DFT results

According to PBEsol, GdGa in Cmcm, orthorhombic (biaxially strained by +1% in the (001) plane) has a V/N of 24.0 Å³ per atom.
According to MACE-MPA-0 (machine-learned potential), Ir2Cu3Al3 in P-6m2 (at 4 GPa) has a V/N of 14.4 Å³ per atom.
At the r2SCAN level, Sr2Hf2O5Te in I422, tetragonal (4 GPa) shows a V/N of 16.1 Å³ per atom.
According to rigid-ion Morse (force field), ZrO2 (zirconium dioxide) in P4_2/nmc, tetragonal (remark: doubtful) has a V/N of 11.0 Å³ per atom. Experiment gives it a volume of 11.16 Å³/atom (diffraction).
At the MACE-MPA-0 (machine-learned potential) level, ZrSnO4 in Pc, monoclinic shows a V/N of 12.3 Å³ per atom.
At the rVV10 level, TiSnSe4 in Pmn2_1, orthorhombic shows a V/N of 25.2 Å³ per atom.
At the optB88-vdW level, SnPb4SSe4 in C2/m, monoclinic shows a V/N of 30.0 Å³ per atom.
According to r2SCAN, PbSn in I-4m2 has a V/N of 30.0 Å³ per atom.
At the PBE level, Zr5CrSb2 in I4/mcm shows a V/N of 21.5 Å³ per atom.
At the MACE-MPA-0 (machine-learned potential) level, K2NiF4-type calcium orthogermanate shows a V/N of 12.1 Å³ per atom. Experiment gives Ca2GeO4 (Pnma) a volume of 14.46 Å³/atom (295 K, diffraction).
At the LDA level, AgTe2Se in I4/mmm shows a V/N of 24.3 Å³ per atom.
At the SevenNet-l3i5+D3(BJ) (machine-learned potential) level, cubic STO in Pm-3m, cubic (under uniaxial strain of +0.8% in the [111] direction) shows a V/N of 12.1 Å³ per atom. When unstrained SrTiO3 (Pm-3m) is measured, the volume is 11.91 Å³/atom (diffraction).
At the PET-MAD-S 1.6 (machine-learned potential) level, SnSi in Pmma, orthorhombic shows a V/N of 27.0 Å³ per atom.
At the LDA level, Hf2Zr2N3 in R3m, rhombohedral shows a V/N of 13.0 Å³ per atom.
According to PET-OMat-S (machine-learned potential), TiHfNbN3 in P3m1, trigonal has a V/N of 10.8 Å³ per atom.
According to r2SCAN, hexagonal GdCu5 has a V/N of 14.7 Å³ per atom. Measurements on it find a volume of 15.02 Å³/atom (diffraction).